Computed values

Calculations on O4V2Zn (No. 88) with r2SCAN+U yield a largest atomic moment of 1.50 μB, a magnetisation of 0.00 T and a lead of parallel spins over the best other order of -27 meV per magnetic atom. Measurements on O4V2Zn (phase not stated) find an ordered moment of 0.8 μB (for V, 4.2 K).
With r2SCAN, we obtain for Be2Gd2MgO10Si2 (No. 14) (remark: the magnetic order is undecided) a largest atomic moment of 6.88 μB, a magnetisation of 0.00 T and a lead of parallel spins over the best other order of 0.0 meV per magnetic atom.
With HSE06, we obtain for MnNaNdO6W (No. 7) (remark: 4f moments left out) a largest atomic moment of 4.17 μB, a magnetisation of 0.00 T and a lead of parallel spins over the best other order of -8 meV per magnetic atom.
With r2SCAN+rVV10, we obtain for GdHg30LiS24Se8 (No. 8) (remark: the magnetic order is undecided) a largest atomic moment of 6.97 μB.
With r2SCAN, we obtain for As2Li2OTi2 (No. 139) a largest atomic moment of 0.50 μB, a magnetisation of 0.00 T and a lead of parallel spins over the best other order of -22 meV per magnetic atom.
With r2SCAN+U, we obtain for β-bismuth ferrite (No. 62) a largest atomic moment of 3.95 μB, a magnetisation of 0.00 T and a lead of parallel spins over the best other order of -197 meV per magnetic atom. As measured, BiFeO3 (R3c) has a saturation magnetisation of 0.03213 T (298 K, weak ferromagnetism of thin film, fields up to 10 kOe, VSM). As measured, BiFeO3 (rhombohedrally distorted perovskite, R3c) has an ordered moment of 4.11 μB (single crystal, for Fe).
With r2SCAN, we obtain for BaIrO2 (Cmcm) (remark: the magnetic order is undecided) a largest atomic moment of 0.16 μB, a magnetisation of 0.06 T, a size of the spin polarisation at Fermi level of 16 % and a lead of parallel spins over the best other order of -1 meV per magnetic atom.
Calculations on Ca3Ge5La2 (No. 63) with r2SCAN (remark: the magnetic order is undecided) yield a largest atomic moment of 0.17 μB, a magnetisation of 0.00 T, a size of the spin polarisation at Fermi level of 0.00 % and a lead of parallel spins over the best other order of -3.1 meV per magnetic atom.
With r2SCAN, we obtain for As2Fe5Te2 (No. 84) a largest atomic moment of 2.90 μB, a magnetisation of 0.93 T, a size of the spin polarisation at Fermi level of 9 % and a lead of parallel spins over the best other order of 10.1 meV per magnetic atom.
With r2SCAN, we obtain for fcc nickel a largest atomic moment of 0.81 μB, a magnetisation of 0.82 T, a size of the spin polarisation at Fermi level of 76 % and a lead of parallel spins over the best other order of 92 meV per magnetic atom. Experiment gives it an ordered moment of 0.62 μB (for Ni, neutron scattering) and a saturation magnetisation of 0.641 T (fcc, 0 K, bulk).
With r2SCAN, we obtain for Ni3S4Tl (No. 42) (remark: the magnetic order is undecided) a largest atomic moment of 0.26 μB, a magnetisation of 0.06 T, a size of the spin polarisation at Fermi level of 97 % and a lead of parallel spins over the best other order of 0.2 meV per magnetic atom.
Calculations on As8O35SrV11 (No. 75) with r2SCAN+U (remark: the magnetic order is undecided) yield a largest atomic moment of 0.71 μB, a magnetisation of 0.05 T and a lead of parallel spins over the best other order of -8 meV per magnetic atom.
With r2SCAN, we obtain for NiGeO3 (R-3) a largest atomic moment of 1.65 μB, a magnetisation of 0.00 T and a lead of parallel spins over the best other order of -4 meV per magnetic atom.
Calculations on Bi32Cu22La24MnPd (No. 82) with r2SCAN+rVV10 (remark: the magnetic order is undecided) yield a largest atomic moment of 4.10 μB, a magnetisation of 0.03 T and a lead of parallel spins over the best other order of -1 meV per magnetic atom.
With r2SCAN, we obtain for Al2B9Fe9 (No. 63) a largest atomic moment of 2.04 μB, a magnetisation of 1.09 T, a size of the spin polarisation at Fermi level of 42 % and a lead of parallel spins over the best other order of 9 meV per magnetic atom.
With r2SCAN, we obtain for O14Ru3Ta4 (No. 136) (remark: the magnetic order is undecided) a largest atomic moment of 0.43 μB, a magnetisation of 0.10 T, a size of the spin polarisation at Fermi level of 100 % and a lead of parallel spins over the best other order of 3.2 meV per magnetic atom.
With r2SCAN, we obtain for GeO3Sc2Sr2 (No. 129) (remark: the magnetic order is undecided) a largest atomic moment of 0.11 μB, a magnetisation of 0.01 T, a size of the spin polarisation at Fermi level of 30 % and a lead of parallel spins over the best other order of 3 meV per magnetic atom.
With r2SCAN, we obtain for V16N17 (P1) (remark: the magnetic order is undecided) a largest atomic moment of 0.16 μB, a magnetisation of 0.03 T, a size of the spin polarisation at Fermi level of 1 % and a lead of parallel spins over the best other order of -1 meV per magnetic atom.
With r2SCAN, we obtain for Cl15Li31MnO8Se (No. 8) a largest atomic moment of 3.92 μB, a magnetisation of 0.00 T and a lead of parallel spins over the best other order of -1 meV per magnetic atom.
Calculations on Lu3O6Ti (No. 148) with r2SCAN+U (remark: the magnetic order is undecided) yield a largest atomic moment of 0.72 μB, a magnetisation of 0.09 T and a lead of parallel spins over the best other order of 0.0 meV per magnetic atom.
Calculations on C4Cu4Ni (No. 164) with r2SCAN (remark: the magnetic order is undecided) yield a largest atomic moment of 0.33 μB, a magnetisation of 0.03 T, a size of the spin polarisation at Fermi level of 10 % and a lead of parallel spins over the best other order of 0.0 meV per magnetic atom.
With r2SCAN, we obtain for Bi4Ca4NbS8Y7 (No. 156) (remark: the magnetic order is undecided) a largest atomic moment of 1.65 μB, a magnetisation of 0.05 T, a size of the spin polarisation at Fermi level of 8 % and a lead of parallel spins over the best other order of -7 meV per magnetic atom.
With r2SCAN, we obtain for AuRb2 (No. 136) a largest atomic moment of 0.05 μB, a magnetisation of 0.05 T and a size of the spin polarisation at Fermi level of 13 %.
Calculations on Ba7AgCu8Si16O48 (P1) with HSE06 (remark: the magnetic order is undecided) yield a largest atomic moment of 0.74 μB and a magnetisation of 0.01 T.
With r2SCAN, we obtain for Nb3SeS4 (R3m) (remark: the magnetic order is undecided) a largest atomic moment of 0.97 μB, a magnetisation of 0.05 T, a size of the spin polarisation at Fermi level of 39 % and a lead of parallel spins over the best other order of 0.0 meV per magnetic atom.
With r2SCAN, we obtain for Co5Ge2Sb (No. 140) a largest atomic moment of 1.33 μB, a magnetisation of 0.00 T, a size of the spin polarisation at Fermi level of 0.00 % and a lead of parallel spins over the best other order of -13 meV per magnetic atom.
Calculations on Ba7GdKO32Sr7 (No. 1) with r2SCAN (remark: the magnetic order is undecided) yield a largest atomic moment of 6.87 μB, a magnetisation of 0.11 T and a lead of parallel spins over the best other order of 0.0 meV per magnetic atom.
Calculations on barium manganese arsenide (BaMn2As2) (No. 139) with r2SCAN+rVV10 yield a largest atomic moment of 3.90 μB, a magnetisation of 0.00 T and a lead of parallel spins over the best other order of -451 meV per magnetic atom. Experimentally, BaMn2As2 (I4/mmm) has an ordered moment of 3.9 μB (ThCr2Si2 type, for Mn).
With r2SCAN+U, we obtain for AgBa15Cu8O48W8 (No. 25) (remark: the magnetic order is undecided) a largest atomic moment of 0.74 μB, a magnetisation of 0.01 T and a lead of parallel spins over the best other order of -18.6 meV per magnetic atom.
With r2SCAN, we obtain for Al4Be4Gd3O16Sc (No. 6) (remark: the magnetic order is undecided) a largest atomic moment of 6.82 μB, a magnetisation of 0.28 T and a lead of parallel spins over the best other order of -1 meV per magnetic atom.
With r2SCAN+U, we obtain for Bi2NiO6 (P42/mnm) a largest atomic moment of 1.69 μB, a magnetisation of 0.00 T and a lead of parallel spins over the best other order of -12 meV per magnetic atom.
Calculations on Ba8Ta15TcO47F (P1) with r2SCAN (remark: the magnetic order is undecided) yield a largest atomic moment of 1.63 μB, a magnetisation of 0.03 T and a lead of parallel spins over the best other order of 0.0 meV per magnetic atom.